PBEsol run on CoNiSi₄ (#123) finished: unit-cell parameter a = 3.774 Å, c lattice constant = 5.324 Å, mass density = 5.036 g/cm3, average distance from each atom to its closest neighbor = 2.301 Å, min. internuclear distance = 2.296 Å
PBE+D3(BJ) run on InGaSe2 (P-3m1), under -1.2% of biaxial strain in the (0001) plane finished: unit-cell parameter a = 3.847 Å, c lattice constant = 16.63 Å
PBE run on CdS (#164) finished: unit-cell parameter a = 3.883 Å, c lattice constant = 6.478 Å
PBEsol run on half-Heusler PdSnZr finished: unit-cell parameter a = 6.307 Å, mass density = 8.376 g/cm3, average distance from each atom to its closest neighbor = 2.731 Å, min. internuclear distance = 2.731 Å [lab value: a = 6.321 Å (diffraction), density 8.32 g/cm³ (AgAsMg type, powder, X-ray density)]
PBE run on Ge3Si3C2 (R3m), Ga substituting for Si (next to 3 C and 1 Si), 1 in 12 finished: unit-cell parameter a = 3.557 Å, c lattice constant = 36.20 Å, average distance from the dopant site to its 4 nearest neighbors = 2.285 Å, relative change in volume per atom = 0.882 %
r2SCAN run on maldonite (Au₂Bi), Cd_Au center, doped with 6.25% cadmium finished: unit-cell parameter a = 8.051 Å, average distance from the dopant site to its 6 nearest neighbors = 2.827 Å, relative change in volume per atom = 0.804 %
PBE+D3(BJ) run on PtSe₄Ti (#164), Sb_Pt center, substitution level 1/6 finished: unit-cell parameter a = 3.642 Å, c lattice constant = 22.10 Å, average distance from the dopant site to its 6 nearest neighbors = 2.677 Å, relative change in volume per atom = 2.277 %
PBEsol run on Fe₂Ni (#164) finished: unit-cell parameter a = 3.960 Å, c lattice constant = 2.413 Å
PBE run on FeO₆RuSr₂ (#225) (remark: not the ground state) finished: unit-cell parameter a = 7.889 Å, mass density = 5.793 g/cm3, average distance from each atom to its closest neighbor = 2.135 Å, mean interatomic distance between strontium and its 12 nearest neighbouring atoms = 2.789 Å
PBEsol run on Ge₂O₇Y₂ (#12), Ca_Y center, substitution level 1/6 finished: unit-cell parameter a = 6.933 Å, lattice parameter b = 9.245 Å, c lattice constant = 4.965 Å, average distance from the dopant site to its 6 nearest neighbors = 2.379 Å, relative change in volume per atom = 1.036 %
PBEsol run on GaNbO₄ (#119) finished: unit-cell parameter a = 3.812 Å, c lattice constant = 10.04 Å, mass density = 5.159 g/cm3, average distance from each atom to its closest neighbor = 1.963 Å, min. internuclear distance = 1.955 Å
r2SCAN run on In2GaAlN4 (I-4), Ge substituting for Ga, 1 in 4 finished: unit-cell parameter a = 4.760 Å, c lattice constant = 9.258 Å, average distance from the dopant site to its 4 nearest neighbors = 1.895 Å, relative change in volume per atom = 0.489 %
PBEsol run on ordered SnS₀.₅Se₀.₅ (#31) finished: unit-cell parameter a = 4.067 Å, lattice parameter b = 11.29 Å, c lattice constant = 4.323 Å, mass density = 5.830 g/cm3, average distance from each atom to its closest neighbor = 2.692 Å, min. internuclear distance = 2.616 Å
PBE run on CoFe (#187) finished: unit-cell parameter a = 2.499 Å, c lattice constant = 4.200 Å, mass density = 8.390 g/cm3, average distance from each atom to its closest neighbor = 2.499 Å, min. internuclear distance = 2.499 Å [lab value: CoFe (wairauite, Pm-3m): density 8.23 g/cm³ (calculated from X-ray cell)]
PBE run on Co3Sn2S2 (R-3m), Br substituting for S, 1 in 8 finished: unit-cell parameter a = 5.420 Å, c lattice constant = 13.26 Å, average distance from the dopant site to its 3 nearest neighbors = 2.347 Å, relative change in volume per atom = 1.966 %
r2SCAN run on La₅Sb₃ (#193), As_Sb center, substitution level 1/12 finished: unit-cell parameter a = 9.545 Å, c lattice constant = 6.651 Å, average distance from the dopant site to its 11 nearest neighbors = 3.477 Å, relative change in volume per atom = -1.043 %
PBEsol run on rutile F₂Mn finished: unit-cell parameter a = 4.853 Å, c lattice constant = 3.275 Å [lab value: a = 4.874, c = 3.31 Å (rutile, 295 K, neutron diffraction)]
r2SCAN run on SnGe3Si8 (P1) finished: unit-cell parameter a = 3.929 Å, lattice parameter b = 6.502 Å, c lattice constant = 10.42 Å
PBEsol run on AlB₃Cr (#8), Ge_B center (site 2 of 3), substitution level 1/18 finished: unit-cell parameter a = 7.440 Å, lattice parameter b = 2.968 Å, c lattice constant = 4.811 Å, average distance from the dopant site to its 3 nearest neighbors = 2.046 Å, relative change in volume per atom = 4.160 %
PBE+D3(BJ) run on alpha-TiCl3 (R-3) finished: unit-cell parameter a = 5.955 Å, c lattice constant = 17.61 Å, mass density = 2.841 g/cm3, average distance from each atom to its closest neighbor = 2.411 Å, average spacing between neighboring layers = 5.870 Å [lab value: a = 6.122, c = 17.52 Å (α), density 2.66 g/cm³ (α, 293 K, pycnometry)]
PBEsol run on CNNbTi (#160) finished: unit-cell parameter a = 3.060 Å, c lattice constant = 15.11 Å, mass density = 6.782 g/cm3, average distance from each atom to its closest neighbor = 2.146 Å, min. internuclear distance = 2.118 Å
PBEsol run on rock salt InN (#225), W_In center, substitution level 1/16 finished: unit-cell parameter a = 4.660 Å, average distance from the dopant site to its 6 nearest neighbors = 2.130 Å, relative change in volume per atom = 1.294 %
LDA run on ZnTe (F-43m), Sb substituting for Te, 1 in 16 finished: unit-cell parameter a = 5.999 Å, average distance from the dopant site to its 4 nearest neighbors = 2.538 Å, relative change in volume per atom = -0.267 %
r2SCAN run on NbO₁₀Ta₂V (#6) finished: unit-cell parameter a = 3.922 Å, lattice parameter b = 3.780 Å, c lattice constant = 12.70 Å, lattice parameter β (conventional cell) = 90.00 °